First-principles data

At the DFT-r2SCAN level, Cd5Zn2Se7 (space group R3m, #160) (+1% biaxial strain in the (0001) plane) shows a mean electron effective mass of 0.10 electron masses. According to DFT-HSE06, La7YO12 (space group Pm, #6) has a volume of 15.4 Å³ per atom. At the PBEsol+SOC level, Heusler FeCo2Ge (space group Fm-3m, #225) (remark: doubtful: the average over energy may be far from the value at the Fermi level itself, and can even change the other way) shows a density of states within about 0.2 eV of the Fermi level of 1.095 states/eV per atom. According to DFT-PBEsol, AlB4N5 (space group I-4m2, #119) (-1.5% biaxial strain in the (100) plane) has a volume of 6.5 Å³ per atom. In experiments on C7H5Br2NO2 (P-1), a = 4.259, b = 8.674, c = 12.083 Å (single crystal, 293 K, single-crystal X-ray diffraction, on the paper's own axes). At the r2SCAN+D3(BJ) level, C7H5Br2NO2 (space group P-1, #2) (-2% uniaxial strain along [001]) shows a lattice constant a of 4.369 Å, a lattice constant b of 8.681 Å, a lattice constant c of 11.46 Å, a density of 2.402 g/cm³, a mean distance to the nearest neighbour of 1.238 Å and a shortest distance from H to its first shell of neighbours of 0.978 Å. At the DFT-r2SCAN level, Ba5Hg (space group C2/m) shows a density of states within about 0.2 eV of the Fermi level of 1.188 states/eV per atom, a shear modulus (Hill average) of 6.81 GPa, a Young's modulus (Hill average) of 16.80 GPa, a Poisson's ratio (Hill average) of 0.234, a longitudinal speed of sound in a polycrystal of 2.096 km/s and a transverse speed of sound in a polycrystal of 1.234 km/s. According to DFT-PBEsol, Ru5Pt2Ni (space group R-3m, #166) has a net magnetic moment of 0.11 μB per atom. According to PET-OMat-S+D3(BJ) (machine-learned potential), MgZn3Se2Te2 (space group Pmm2, #25) has a lowest optical phonon at the zone centre (negative if imaginary) of 40.51 cm⁻¹. At the DFT-r2SCAN level, Ba2OHI (space group C2/m) shows a lattice constant a of 14.26 Å, a lattice constant b of 4.359 Å, a lattice constant c of 10.69 Å, a density of 4.832 g/cm³ and a mean distance to the nearest neighbour of 2.777 Å. In experiments on HfIr3 (Pm-3m), the bulk modulus is 279 GPa (powder, high-pressure X-ray diffraction). According to DFT-HSE06, HfIr3 (space group Pm-3m) has a bulk modulus of 308 GPa. According to rVV10, tin ditelluride (space group P6_3/mmc, #194) has a volume of 33.2 Å³ per atom. At the DFT-r2SCAN level, BiFe2AlO6 (space group P4/mmm, #123) shows a volume of 11.0 Å³ per atom. At the DFT (LDA) level, PtAg3 (space group Pm-3m, #221) shows a volume of 15.6 Å³ per atom. At the mBEEF level, Tl2MoBr5I (space group I4mm) (remark: doubtful: it includes the strain energy of another functional's geometry) shows a formation energy of -0.81 eV per atom. At the HSE06+D3(BJ) level, silver(I) tricyanomethanide (space group Ima2, #46) (at 6 GPa) shows a calculated smallest direct gap of 4.191 eV. At the DFT-r2SCAN level, W2Rh2CoAl5 (space group P1, #1) (Cm order) shows a density of states within about 0.4 eV of the Fermi level of 0.406 states/eV per atom and an energy relative to the C2/m order of 2.707 meV/atom. At the WC level, TaNb3Pt4Si4 (space group Pm, #6) (remark: doubtful: it includes the strain energy of another functional's geometry) shows a formation energy of -0.82 eV per atom. According to rev-vdW-DF2, AlAsSiS (space group P3m1) (-0.5% biaxial strain in the (0001) plane) has a mean electron effective mass of 0.49 electron masses. At the r2SCAN+SOC level, CsInCuSe2 (space group Cmme) shows a density of states within about 0.2 eV of the Fermi level of 0.592 states/eV per atom. At the r2SCAN+rVV10 level, CSe (space group Pnma, #62) (at 1 GPa) shows a hole mass (harmonic mean over directions) of 1.448 m_e. According to DD-r2SCANH, NaGeBiTe3 (space group P3m1) (+2% uniaxial strain along [0001]) has a calculated smallest direct gap of 1.522 eV. At the LDA (VWN) level, SnCd3Se4 (space group I4/mmm) shows a density of states within about 0.2 eV of the Fermi level of 0.183 states/eV per atom. At the SevenNet-0 (machine-learned potential) level, Co3Al2 (space group P4/mmm, #123) (+1% biaxial strain in the (001) plane) shows a volume of 11.7 Å³ per atom. According to DFT-r2SCAN, MgCd2Zn2O5 (space group P1) (Cm order) has a volume of 13.5 Å³ per atom.